First-principles data

copper indium manganese selenide CuIn₄MnSe₈ (space group R3m, No. 160)
functional: PET-OMat-S (machine-learned potential)
volume: 25.3 Å³/atom

tin telluride Sn₃Te₄ (space group R3̄m, No. 166)
functional: r2SCAN+rVV10
unit-cell parameter a: 4.198 angstrom
c: 45.29 angstrom
density ρ: 6.245 g cm⁻³
mean NN distance: 2.939 angstrom
shortest Te–neighbor distance in the first coordination shell: 2.912 angstrom
longest Te–X distance (X = first-shell neighbor): 2.974 angstrom

CsRbCdNiF₆ (space group F4̄3m, No. 216), spins alternating (001) planes
functional: AM05
remark: doubtful: it includes the strain energy of another functional's geometry
energy with respect to the ferromagnetically initialized state: -18.19 meV per Ni atom

MgInGaSiO6 (space group R3)
functional: BEEF-vdW
electron effective mass m*: 0.30 m₀

molybdenum cobalt nickel silicide Mo₃Co₂NiSi₃ (space group P3m1, No. 156)
functional: PET-OMat-S (machine-learned potential)
Hill shear modulus: 40.18 GPa
Hill-averaged Young's modulus: 112.1 GPa
elastic stiffness constant C11: 212.5 GPa
elastic stiffness constant C12: 157.8 GPa
elastic stiffness constant C13: 155.8 GPa
elastic stiffness constant C33: 252.1 GPa

GaSF (space group P3m1, No. 156), at 0.5 GPa
functional: QSGW
computed bandgap energy: 6.16 eV

titanium bismuth antimonide Ti₃Bi₂Sb (space group Cmcm, No. 63)
functional: HSE06
remark: doubtful: it includes the strain energy of another functional's geometry
formation enthalpy: -0.31 eV per atom

Ga₃B₃As₄Bi₂ (space group P3m1, No. 156)
functional: PET-MAD-S 1.6 (machine-learned potential)
Hill shear modulus: 54.70 GPa
Hill-averaged Young's modulus: 132.7 GPa
elastic stiffness constant C11: 154.2 GPa
elastic stiffness constant C12: 41.97 GPa
elastic stiffness constant C13: 30.12 GPa
elastic stiffness constant C33: 180.8 GPa

Ti-Cu-Ni compound Ti₁₂Cu₃Ni (space group I4/mmm, No. 139)
functional: r2SCAN
unit-cell parameter a: 5.787 angstrom
c: 14.86 angstrom
density ρ: 5.496 g cm⁻³
mean NN distance: 2.708 angstrom
shortest Ni–neighbor distance in the first coordination shell: 2.651 angstrom
longest Ni–X distance (X = first-shell neighbor): 2.894 angstrom

titanium manganese telluride TiMnTe₈ (space group P422, No. 89)
functional: r2SCAN+SOC
net magnetic moment μ: 0.36 μB/atom

Pb₄SnSe₃Te₂ (space group R3m, No. 160), -1.5% biaxial strain in the (11-20) plane
functional: PBEsol
volume: 29.3 Å³/atom

bcc Sn
functional: OFR2
volume: 26.1 Å³/atom
experiment: Sn (I41/amd): volume = 27.06 Å³/atom (298 K, diffraction)

vanadium nickel nitride V₃NiN (space group Pm3̄m, No. 221)
functional: r2SCAN
remark: doubtful: a missing or small moment may come from starting with too little spin, or none
density of states within about 0.2 eV of the Fermi energy: 0.881 states/eV per atom
Hill shear modulus: 92.07 GPa
Hill-averaged Young's modulus: 245.7 GPa
elastic stiffness constant C11: 417.1 GPa
elastic stiffness constant C12: 162.1 GPa
elastic stiffness constant C44: 73.87 GPa

Ag₂Zn₂AlGaSe₆ (space group P1, No. 1), -4.5% uniaxial strain along [010], other dimensions held
functional: MACE-MPA-0 (machine-learned potential)
total energy per atom referenced to zero strain: 13.97 meV atom⁻¹
σ (uniaxial, tension positive): -4.071 GPa

NaCrHfTe4 (space group Cm), spins alternating (110) planes
functional: HSE06
computed bandgap energy: 0.63 eV

Co-Rh-Ag compound CoRhAg₁₄ (space group Cmmm, No. 65)
functional: LDA
remark: doubtful: it includes the strain energy of another functional's geometry
formation enthalpy: 0.16 eV per atom